r2SCAN+D4 run on C4H21NO6 [P21/m] finished: electron effective mass m* = 0.86 m0
r2SCAN run on Zn3Ga2Se6 [R3], biaxial ε∥ = +2%, (10-10) plane finished: volume = 24.6 Å^3/atom
PBE0+SOC run on Li2SiSO6 [R3] (remark: without LO-TO splitting) finished: highest-frequency Γ mode without LO–TO splitting = 925 cm^-1
GAM run on In2BiSe [P4/mmm] finished: volume = 32.2 Å^3/atom
PET-OMat-S (machine-learned potential) run on Tl2VSCl5 [I4mm], +3% biaxial strain in the (001) plane finished: E_strained − E_unstrained = 2.334 meV/atom, average in-plane stress (tensile positive) = 0.434 GPa
HSE06 run on Y6Co4AgAu [I4/mmm] finished: calculated electronic band gap = 0.00 eV
DD-PBE0 run on Al6Se5S [P3m1], +3% biaxial strain in the (0001) plane, other dimensions held finished: calculated electronic band gap = 2.11 eV
r2SCAN run on YAu2Zn5 [Immm], +1.5% biaxial strain in the (001) plane finished: volume = 17.9 Å^3/atom
DD-r2SCANH run on K2ZrTiO6 [Cm], +1.6% uniaxial strain along [100] finished: calculated minimum vertical band gap = 5.097 eV
r2SCAN run on Li2Au2SeS [C2/m], biaxial ε∥ = -0.5%, (010) plane finished: volume = 23.4 Å^3/atom
HSE06 run on WFePt6 [P4/mmm] finished: magnetization M = 0.03 μB per atom
MACE-MPA-0 (machine-learned potential) run on Co4Cu3Pd [P-6m2] finished: second-order elastic constant C44 = 52.37 GPa, ν_VRH = 0.326, isotropic aggregate VP = 5.209 km/s, shear sound speed (polycrystalline) = 2.647 km/s, ΘD (elastic) = 386.2 K
rVV10 run on C3H5N9 [P-1], biaxial ε∥ = +3%, (001) plane finished: electron effective mass m* = 2.45 m0
r2SCAN+rVV10 run on V2MoSe4Te2 [P-6m2] finished: volume = 23.0 Å^3/atom
PET-OMat-S (machine-learned potential) run on CuGaSeTe [R3m] (remark: without LO-TO splitting) finished: highest-frequency Γ mode without LO–TO splitting = 202 cm^-1
HSE06 run on Ti4O5 [I4/m], uniaxially strained by +3% along [001] finished: mean density of states in a window of roughly ±0.2 eV centred on EF = 0.244 states/eV per atom, E_strained − E_unstrained = 11.60 meV/atom, tension-positive uniaxial stress = 12.17 GPa
HSE06 run on Cd2MgSSe2 [P-3m1] finished: calculated minimum vertical band gap = 2.029 eV, median optical transition energy = 5.679 eV
MS-B86bl run on LaMnAl6 [P4/mmm], spins alternating (100) planes finished: mean density of states in a window of roughly ±0.4 eV centred on EF = 0.443 states/eV per atom, maximum site-projected spin moment = 2.662 Bohr magnetons
HSE06 run on MgTaO2 [C2/m] finished: calculated electronic band gap = 0.00 eV
r2SCAN run on Mg3Sb2O8 [Cmce] finished: crystallographic density Dx = 4.777 g/cm³, ⟨dNN⟩ = 1.923 angstrom, unit-cell parameter a = 6.141 angstrom, lattice constant b = 11.73 angstrom, c-axis length = 8.580 angstrom, average distance from the Sb site to its 4 nearest neighbors = 1.891 angstrom
r2SCAN run on CoGa2O6 [Pnnm], on the lattice of IrGa2O6 finished: ⟨dNN⟩ = 1.878 angstrom, average distance from the Co site to its 6 nearest neighbors = 1.859 angstrom
r2SCAN run on CoNiCu3 [Imm2], at p = 5 GPa finished: magnetization M = 0.43 μB per atom
PET-OMat-S+D3(BJ) (machine-learned potential) run on dry ice (CO2) finished: volume = 15.3 Å^3/atom; vs experiment: volume 14.82 Å³/atom (150 K, diffraction)
HSE06 run on LaGaN2 [P3121], -2.4% uniaxial strain along [0001] finished: unit-cell parameter a = 5.697 angstrom, c-axis length = 6.364 angstrom, crystallographic density Dx = 6.590 g/cm³, ⟨dNN⟩ = 2.044 angstrom, shortest La–neighbor distance in the first coordination shell = 2.479 angstrom, maximum first-shell bond length around lanthanum = 2.501 angstrom
HSE06+BSE run on CSe2 [P42/mnm] finished: binding energy of the first direct exciton = 2.173 eV, E_opt (first bright exciton) = 2.588 eV
HSE06 run on NpCu4Al8 [I4/mmm], +4.5% biaxial strain in the (001) plane finished: magnetization M = 0.32 μB per atom
PET-OMat-S (machine-learned potential) run on Ta4Ni [I4/m] finished: frequency of the lowest Γ-point optical mode (negative values denote imaginary frequencies) = 99.41 cm^-1
vdW-DF2 run on Cs2PdF3I [Amm2] (remark: doubtful) finished: mh* (harmonic average over directions) = 1.286 m0
EAM (force field) run on Co4PtCu [Pmm2] finished: frequency of the lowest Γ-point optical mode (negative values denote imaginary frequencies) = 62.38 cm^-1
r2SCAN run on Ti2Rh8Zn3InGa2 [I4/mmm] finished: volume = 14.0 Å^3/atom
PBEsol run on Ta4V6PbSi [P-3m1] finished: mean density of states in a window of roughly ±0.4 eV centred on EF = 1.032 states/eV per atom
mBEEF run on ZrPd2O6 [P-31m] finished: electron effective mass m* = 0.87 m0